First-principles data

Compound, Symmetry, Theory, Remark, Cell volume per atom [A^3/atom], experiment
Cu₈Ni, #139, r2SCAN, -, 11, -
GaPt₂Y, #194, PBEsol, -, 18, -
Al₂AsIn₃N₃P, #6, r2SCAN, "doubtful: the cells may differ in a second way, such as a distortion that only some of them made, so their differences needn't come from the stated change", 18, -
Ba₂GaPdRh, #129, PBEsol, -, 29, -
AlB₂BaGaO₇, #146, r2SCAN, -, 15, -
AsAu₃Ba₆P₂, #71, r2SCAN, -, 31, -
MgRhZr, #62, PET-MAD-S 1.6 (machine-learned potential), -, 18, -
BaHf₂PbS₈Sr₂, #38, HSE06, -, 26, -
Cl₅FRb₃Rh, #8, PBEsol, -, 32, -
BiCd₂Na₂P, #8, PBEsol, -, 25, -
Re₆SiTa₄V, #38, PBEsol, -, 15, -
In₄Sc₄SeTe₇, #160, r2SCAN, -, 31, -
hexagonal B₂Ti, -, r2SCAN, -, 9, volume 8.55 Å³/atom (diffraction)
Ga₃Ge₂La₃Pd, #189, r2SCAN, -, 23, -
KRhSe2, R3m, r2SCAN+D3(BJ), -, 23, -
Ga4Ge2SeS, I-4, HSE06, -, 23, -